Calculated properties

PBE predicts that yttrium scandium aluminum nitride (YScAl2N4) [No. 25] (-1.5% equibiaxial strain in (100)) has a volume of 10.7 Å³ per atom.

RPBE predicts that WTiV2O8 [Pm] has a density of states within about 0.4 eV of the Fermi level of 0.369 states/eV per atom, a spin polarisation near the Fermi level of 75.05 % and a largest spin moment on one atom of 1.555 μB.

revTPSS gives cubic perovskite PbSnO3 (under an applied pressure of 5 GPa) a Poisson's ratio (Hill average) of 0.286, a longitudinal speed of sound in a polycrystal of 5.820 km/s, a transverse speed of sound in a polycrystal of 3.188 km/s and an elastic Debye temperature of 447.8 K.

r2SCAN predicts that an isolated sheet of ZrTiS2Se2 (uniaxial ε = +1% along the shortest lattice translation) has an electron affinity of 5.47 eV.

PW91 predicts that MoGaAs [I4mm] (+0.8% biaxial strain in the (110) plane) has a density of states within about 0.2 eV of the Fermi level of 0.226 states/eV per atom and a mean Fermi velocity of 3.579 10⁵ m/s.

PBE gives BP [No. 225] a density of states within about 0.2 eV of the Fermi level of 0.374 states/eV per atom and a mean Fermi velocity of 10.92 10⁵ m/s.

revTPSS gives titanium molybdenum silicide (TiMoSi2) [No. 11] a density of states within about 0.2 eV of the Fermi level of 0.525 states/eV per atom.

LDA predicts that lanthanum yttrium nitride (LaY4N5) [No. 166] (+2% (0001) biaxial strain, out-of-plane dimension fixed) (remark: doubtful: the gap is so narrow that the bands may be crossed or inverted) has a calculated smallest direct gap of 0.355 eV.

As measured, GaAs (F-43m) has a volume of 22.59 Å³/atom (diffraction). PET-OMat-S (machine-learned potential) gives zinc blende GaAs a volume of 23.8 Å³ per atom.

PBEsol gives indium gallium aluminum oxide (InGaAl2O6) [No. 8] (-3% equibiaxial strain in (010)) a longest distance from Ga to its first shell of neighbours of 2.097 Å and a strain normal to the (010) plane of 2.084 %.

HSE06 gives tin silicide (SnSi11) [No. 25] (remark: doubtful: the step to a band edge, which was taken from another method's bands, may not hold here) a calculated smallest direct gap of 0.894 eV.

PBEsol gives manganese nickel silicide (Mn3Ni2Si) [No. 227] (+0.5% equibiaxial strain in (001)) a density of 7.051 g/cm³, a mean distance to the nearest neighbour of 2.374 Å, a shortest distance from Si to its first shell of neighbours of 2.294 Å, a longest distance from Si to its first shell of neighbours of 2.304 Å and a strain normal to the (001) plane of -0.361 %.

r2SCAN predicts that calcium iridium arsenide (CaIr2As2) [No. 139] has a density of states within about 0.2 eV of the Fermi level of 0.362 states/eV per atom.

Measurements on unstrained ScN (Fm-3m) find a band gap of 0.9 eV. PBEsol predicts that rock salt ScN [No. 225] (+3% equibiaxial strain in (111)) has a calculated band gap of 0.00 eV.

r2SCAN predicts that FeMoPPb [No. 6] has a net magnetic moment of 0.39 μB per atom.

PBEsol gives an isolated sheet of AgGaSSe (constrained to the InGaSSe lattice) (remark: doubtful) a work function of 4.97 eV.